First-principles data

Formula	Space group	Case	expt.	Functional	Result
HfSSe	P2/m	-	-	PBE+D3(BJ)	a-axis length 5.942 Å; lattice parameter b 3.662 Å; unit-cell parameter c 6.327 Å; ρ 6.986 g/cm3; average distance from each atom to its closest neighbor 2.585 Å; interaxial angle β in the conventional cell 91.16 deg
AlB2-type niobium diboride	P6/mmm	-	-	r2SCAN meta-GGA	average DOS within approximately ±0.2 eV of the Fermi level 0.325 states/eV per atom; mean magnitude of the group velocity on the Fermi surface 8.587 10⁵ m/s
β-Cu2HgI4	I-42m	-1.2% biaxial strain in the (100) plane	unstrained Cu2HgI4 (I-42m): volume 32.45 Å³/atom (diffraction)	GFN1-xTB (tight binding)	average volume per atom 33.1 Å³/atom
PbHfSi₂O₈	Imm2	-	-	SevenNet-0+D3(BJ) (machine-learned potential)	wavenumber of the lowest-lying optical phonon at the Brillouin zone centre (negative if imaginary) -199.9 cm^-1